DFT results

1. CrWN2 (Pmm2), uniaxially strained by +1% along [010]: PW91 electronic density of states near the Fermi level (within about 0.2 eV) 0.632 states/eV per atom, mean Fermi velocity ⟨v_F⟩ 3.351 10⁵ m/s
2. BaCa2Bi2 (Cmc21): PBEsol ΔH_f -0.94 eV atom⁻¹
3. TiSiGeNbO8 (I-4m2): revTPSS (remark: doubtful: it includes the strain energy of another functional's geometry) ΔH_f -2.32 eV atom⁻¹
4. YLu3Ni4Sb4 (P-43m), under an applied pressure of 6 GPa: r²SCAN V/N 19.3 Å³ per atom
5. La4Se3S2O2 (Amm2): PW91 (remark: without LO-TO splitting) top zone-centre optical mode 396 1/cm
6. AlPS4 (aluminium thiophosphate) (P-42c), (001)-plane biaxial strain: +3%: PBE+D3(BJ) (remark: without LO-TO splitting) top zone-centre optical mode 569 1/cm
7. B2NP (P3m1): r2SCAN+D3(BJ)-ATM V/N 10.7 Å³ per atom
8. ZrN (zirconium(III) nitride) (P-6m2): PW91 electronic density of states near the Fermi level (within about 0.2 eV) 0.772 states/eV per atom
9. SnZnO2 (P-4m2): SevenNet-l3i5 (machine-learned potential) V/N 15.5 Å³ per atom
10. TlFeO3 (R-3c), -2% biaxial strain in the (10-10) plane: MACE-MPA-0 (machine-learned potential) E_strain -1.201 meV per atom, half-trace of the in-plane stress tensor (compression negative) -1.138 GPa
11. monoclinic rubidium dihydrogen orthophosphate (P21/c): MACE-MPA-0 (machine-learned potential) V/N 14.2 Å³ per atom; vs observed: volume 13.69 Å³/atom (diffraction)
12. Sr2TiNbO6 (P4/mmm), -1% biaxial strain in the (001) plane: PBE (remark: doubtful: the k-mesh, or the interpolation on it, may be too coarse) electronic density of states near the Fermi level (within about 0.2 eV) 0.199 states/eV per atom
13. MgGeTi2O6 (R3): PBE V/N 11.3 Å³ per atom
14. Li3Sb (Fm-3m), on the lattice of Li3Bi: WC+SOC calculated direct band gap 1.641 eV; vs observed: Li3Sb (Fm-3m): smallest direct gap 3.1 eV (film, optical)
15. Mg2ZnO3 (P-3m1), (0001)-plane biaxial strain: +1.2%: PBE hole effective mass m_h* harmonically averaged over directions 1.099 m_e, E_strain 3.227 meV per atom, half-trace of the in-plane stress tensor (compression negative) 4.115 GPa
16. KLaZr2O6 (Pmm2), constrained to the KLaTi2O6 lattice: PBE (remark: without LO-TO splitting) top zone-centre optical mode 935 1/cm
17. rock salt lead monotelluride, uniaxially strained by +2.4% along [001]: PBE softest optical mode frequency at q = 0 (negative if unstable) -39.88 1/cm
18. ordered Al0.5In0.5GaO3 (R3): PBEsol (remark: doubtful) hole effective mass m_h* harmonically averaged over directions 1.574 m_e
19. V3InO6 (R3): PBEsol density ρ 5.746 g/cm3, mean nearest-neighbor separation 1.985 Å, lattice constant a 5.128 Å, c-axis lattice parameter 13.85 Å, average V-site bond length (6 nearest neighbors) 2.010 Å
20. orthorhombic platinum monosilicide (Pnma), (010)-plane biaxial strain: -2.25%: PBEsol calculated E_gap 0.00 eV; vs observed: unstrained PtSi (B31, Pnma): band gap 0 eV (a metal, no gap)
21. BaSrTi2O6 (Pmm2), -0.5% biaxial strain in the (100) plane: PET-OMat-S+D3(BJ) (machine-learned potential) (remark: doubtful: the cells may differ in a second way, such as a distortion that only some of them made, so their differences needn't come from the stated change) E_strain -0.203 meV per atom, half-trace of the in-plane stress tensor (compression negative) -0.473 GPa
22. 4H-copper: EAM (force field) V/N 11.8 Å³ per atom; vs observed: Cu (Fm-3m): volume 11.81 Å³/atom (diffraction)
23. FeCoB2 (I-4m2): AM05 net magnetic moment μ 0.38 μB/atom
24. alpha-dititanium trioxide: PET-OMat-S (machine-learned potential) V/N 10.6 Å³ per atom; vs observed: volume 10.53 Å³/atom (diffraction)